DFT results

B2O4SSeY2 (Cm) / DFT-PBEsol / atomic volume: 18.6 Å3/atom
AlGaHf (Pmma) / DFT-HSE06 / atomic volume: 17.4 Å3/atom
ordered SrAg3Al0.5Ga1.5 (P-6m2) / DFT-PBEsol / atomic volume: 20.1 Å3/atom
CdPbS3Sn (Pmn21) / DFT-HSE06 / atomic volume: 24.2 Å3/atom
GePtZr (P-62m) / DFT-PBEsol / atomic volume: 16.9 Å3/atom [measured: GePtZr (Pnma): volume 16.91 Å³/atom (295 K, diffraction)]
Sr2PdZnN (P4/mmm) / PET-MAD-S 1.6 (machine-learned potential) / atomic volume: 21.6 Å3/atom
magnesium metasilicate post-perovskite (Cmcm) / DFT (LDA) / atomic volume: 8.0 Å3/atom [measured: MgSiO3 (Pbca): volume 10.39 Å³/atom (diffraction)]
In3AlAs2Sb2 (Cmm2), -1% uniaxial strain along [010] / DFT-HSE06 / atomic volume: 30.0 Å3/atom